Ba3ZnSb2O9 (P63/mmc): calculated and measured properties

Static dielectric constant: calculated: HSEsol 20.4; PBE0 22.2; r2SCAN+D3 18.7; r2SCAN+rVV10 18.4; DFT (r2SCAN) 19.8; hybrid DFT (HSE06) 22.8; r2SCAN0 18.1; r2SCANh 19; r2SCAN+D4 19.2; HSE06+D3 19; DFT (LDA) 21.6 | experiment: 13 (ceramic, at 7.7 GHz)
Volume: calculated: PBE0 14.37 Å³/atom; DFT (LDA) 13.73 Å³/atom; hybrid DFT (HSE06) 14.39 Å³/atom; B3LYP 14.91 Å³/atom; RPBE 15.43 Å³/atom; r2SCAN+D3 14.22 Å³/atom; r2SCAN+D4 14.27 Å³/atom; DFT-PBEsol 14.2 Å³/atom; r2SCAN0 14.13 Å³/atom; r2SCAN+rVV10 14.21 Å³/atom; HSEsol 13.94 Å³/atom; DFT-PBE 14.87 Å³/atom; DFT (r2SCAN) 14.39 Å³/atom; BLYP 15.48 Å³/atom | experiment: 14.29 Å³/atom (diffraction)
Lattice constant a: calculated: DFT-PBE 5.922 Å; DFT-PBEsol 5.831 Å; PBE0 5.861 Å; DFT (LDA) 5.767 Å; r2SCANh 5.852 Å; revPBE+D3 5.881 Å; B3LYP 5.933 Å; RPBE 5.996 Å; r2SCAN+D4 5.848 Å; hybrid DFT (HSE06) 5.863 Å; revPBE 5.976 Å; HSE06+D3 5.797 Å; DFT (r2SCAN) 5.865 Å; r2SCAN+rVV10 5.839 Å | experiment: 5.857 Å (6-layer polytype, 295 K, powder X-ray diffraction)
Lattice constant c: calculated: DFT (LDA) 14.3 Å; PBE0 14.49 Å; r2SCAN+D3 14.44 Å; B3LYP 14.67 Å; hybrid DFT (HSE06) 14.5 Å; BLYP 14.87 Å; DFT-PBEsol 14.47 Å; r2SCANh 14.45 Å; PBE+D3 14.56 Å; r2SCAN+rVV10 14.43 Å; DFT (r2SCAN) 14.49 Å; DFT-PBE 14.69 Å; HSE06+D3 14.35 Å; HSEsol 14.35 Å | experiment: 14.459 Å (6-layer polytype, 295 K, powder X-ray diffraction); 14.45 Å (diffraction)